Q: What does DFT-PBE give for ScGe2TaS6 (Fm-3m, #225)?
A: The E_f is -0.37 eV atom⁻¹.

Q: What does GW (G0W0 from PBE) give for GeSnO4 (C2, #5)?
A: The calculated minimum direct energy gap is 4.538 eV.

Task: estimate the PET-OMat-S (machine-learned potential) result for InGa4AsSb4 (R3m).
Answer: mean atomic volume 30.1 Å^3/atom

Q: What does DFT (LDA) give for Ge2BiSb3Te8 (R3m)?
A: The E_f is -0.13 eV atom⁻¹.

Task: estimate the PET-MAD-S 1.6 (machine-learned potential) result for L10 NiZn (+1% isotropic strain within the (001) plane).
Answer: lowest optical phonon frequency at Γ (imaginary shown as negative) 230.7 1/cm

Task: estimate the HSE06@PBE result for MgCd5S6 (P3m1) (on the lattice of MgCd5Se6).
Answer: calculated minimum direct energy gap 1.957 eV

Q: What does PET-OMat-S (machine-learned potential) give for InGaAl5As7 (Cm, #8)?
A: The bulk modulus K is 63 GPa.

Q: What does DFT-r2SCAN give for CdMgTe2 (P3m1, #156)?
A: The lowest optical phonon frequency at Γ (imaginary shown as negative) is 35.02 1/cm.

Task: estimate the DFT (LDA) result for SiGe (P-6m2) (remark: without LO-TO splitting).
Answer: ω_max(Γ) 493 1/cm
Measurements on Si0.5Ge0.5 (diamond-type random alloy, Fd-3m) find a highest zone-centre phonon of 490 cm⁻¹ (film, 300 K, Raman scattering).

Q: What does DFT-PBEsol give for CsCl-type AlPd (-1.6% [110] uniaxial strain)?
A: The mean atomic volume is 14.0 Å^3/atom.

Task: estimate the HSE06@PBE result for beta-TaNO (P21/c, #14) (+1% [100] uniaxial strain).
Answer: calculated bandgap 3.32 eV
In the lab, unstrained TaNO (P21/c) shows a band gap of 2.5 eV.

Q: What does DFT-PBEsol give for galena (PbS) (Fm-3m) (-0.75% uniaxial strain along [001])?
A: The mean atomic volume is 25.6 Å^3/atom.
In experiments on unstrained PbS (Fm-3m), the volume is 26.06 Å³/atom (250 K, diffraction).

Q: What does PBE+D3 give for SnCdO2 (P4/nmm, #129) (cell parameters taken from SnMgO2)?
A: The calculated bandgap is 0.80 eV.

Task: estimate the DFT-PBEsol result for IrCu3 (R-3m).
Answer: near-Fermi-level density of states (DOS, window half-width ≈ 0.2 eV) 0.601 states/eV per atom and avg. Fermi velocity v_F 4.580 10⁵ m/s

Q: What does DFT-PBEsol give for VPtSi (F-43m)?
A: The calculated bandgap is 0.00 eV.

Task: estimate the LAK result for Ga3Al2Sb5 (I-4m2, #119).
Answer: calculated bandgap 0.85 eV
Experimentally, Al0.4Ga0.6Sb (alloy, F-43m) has a band gap of 1.16 eV (300 K, cast ingot, p-type 8.6e17 to 2.8e18 cm-3, optical).

Task: estimate the DFT-PBEsol result for CsKPb2Br6 (P4/mmm).
Answer: mean atomic volume 40.5 Å^3/atom

Q: What does rigid-ion Morse (force field) give for ScAl3O6 (R3, #146) (under uniaxial strain of +3.6% in the [0001] direction, other dimensions fixed)?
A: The lowest optical phonon frequency at Γ (imaginary shown as negative) is 198.2 1/cm.

Task: estimate the PET-OMat-S (machine-learned potential) result for TaNbO5 (Pm) (at 6 GPa).
Answer: mean atomic volume 13.8 Å^3/atom

Task: estimate the DFT-PBE result for MnCuZnAl (P4mm, #99).
Answer: E_f -0.14 eV atom⁻¹

Task: estimate the DFT-r2SCAN result for Hf2Rh (I4/mcm, #140) (+1% isotropic strain within the (100) plane).
Answer: near-Fermi-level density of states (DOS, window half-width ≈ 0.2 eV) 1.039 states/eV per atom, energy relative to the unstrained structure 0.922 meV per atom and average in-plane stress (tensile positive) 1.016 GPa

Q: What does DFT-PBEsol give for TaNb3C2N2 (I4/mmm, #139) (-1.5% isotropic strain within the (001) plane)?
A: The near-Fermi-level density of states (DOS, window half-width ≈ 0.2 eV) is 0.388 states/eV per atom and the average in-plane stress (tensile positive) is -13.52 GPa.

Q: What does vdW-DF-C09 give for NiP2SnSe6 (C2, #5)?
A: The net magnetization is 0.17 μB/atom.

Task: estimate the PBE+U result for LiVOF3 (P21, #4).
Answer: net magnetization 0.17 μB/atom

Task: estimate the DFT-PBE result for B2 CuZr (-1.6% [110] uniaxial strain).
Answer: mean atomic volume 17.4 Å^3/atom

Q: What does r²SCAN+D3(BJ) give for W4S3Se5 (Cm) (Cm order with 50% unlike pairs)?
A: The calculated minimum direct energy gap is 1.465 eV.

Task: estimate the DFT-PBEsol result for HfPtP2Cl2 (P2/m, #10).
Answer: calculated bandgap 0.00 eV

Task: estimate the DFT-PBEsol result for anatase-type ZrO2.
Answer: mean atomic volume 14.1 Å^3/atom
In the lab, ZrO2 (P21/c) shows a volume of 11.72 Å³/atom (diffraction).

Q: What does DFT-PBE give for Pt3Sb (I4/mmm, #139) (+1.5% shear, axes [100] and [001]) (remark: doubtful: the cell may not be fully relaxed)?
A: The energy relative to the unstrained structure is 0.518 meV per atom and the shear stress component is 0.647 GPa.

Q: What does r²SCAN+rVV10 give for HfMo2N3 (Immm, #71)?
A: The near-Fermi-level density of states (DOS, window half-width ≈ 0.2 eV) is 0.426 states/eV per atom.

Task: estimate the AM05 result for FeNi (R-3m, #166).
Answer: net magnetization 1.55 μB/atom
As measured, Fe0.5Ni0.5 (alloy, Fm-3m) has a saturation moment per atom of 1.69 μB (experimental value quoted from Swartzendruber et al.).

Q: What does PET-OMat-S (machine-learned potential) give for Co2OS (P-6m2, #187) (remark: doubtful: the cell is unstable against strain in DFT)?
A: The G_VRH is 23.89 GPa, the Hill-averaged Young's modulus is 65.94 GPa, the c11 is 148.6 GPa, the c12 is 69.99 GPa, the c13 is 46.49 GPa and the c33 is 205.6 GPa.